DFT results

We ran PET-OMat-S (machine-learned potential) on GeZn2PSb (P4mm) (remark: without LO-TO splitting) and found that its highest-frequency Γ mode without LO–TO splitting is 207 cm^-1.
We ran PET-OMAD-S (machine-learned potential) on Zr3Fe4Sb2 (P-62m) (at p = 1.5 GPa) and found that its cell volume per atom is 16.2 Å³ per atom.
We ran MACE-MPA-0 (machine-learned potential) on HfCoGa5 (P4/mmm) (-0.5% biaxial strain in the (001) plane) and found that its elastic strain energy is 0.450 meV atom⁻¹ and its ⟨σ_∥⟩ (tension positive) is -0.909 GPa.
We ran r²SCAN on α-Fe2O3 ((0001)-plane biaxial strain: +3%) (remark: doubtful: the run may have ended in a false, metastable or unconverged electronic or spin state) and found that its orientationally averaged effective hole mass (harmonic average) is 2.157 m₀ and its maximum local spin moment is 4.022 μB. Experimentally, unstrained Fe2O3 (hematite, R-3c) has an ordered moment of 4.9 μB (for Fe, bulk).
We ran Stillinger-Weber (force field) on zinc-blende ZnS (F-43m) (+0.5% biaxial strain in the (111) plane) and found that its cell volume per atom is 19.8 Å³ per atom. As measured, unstrained ZnS (F-43m) has a volume of 19.78 Å³/atom (diffraction).
We ran PET-MAD-S 1.6 (machine-learned potential) on Ge2N2O (Cmc21) ((001)-plane biaxial strain: +0.5%) and found that its elastic strain energy is 0.431 meV atom⁻¹ and its ⟨σ_∥⟩ (tension positive) is 0.978 GPa.
When HfSnS2Se2 (P3m1) ((0001)-plane biaxial strain: +3%) is calculated with GW (G₀W₀@PBE), the calculated minimum direct band gap is 1.963 eV.
We ran LDA on Y3TiO6 (P-62m) ((0001)-plane biaxial strain: +2.25%) and found that its magnetization M is 0.07 μB per atom.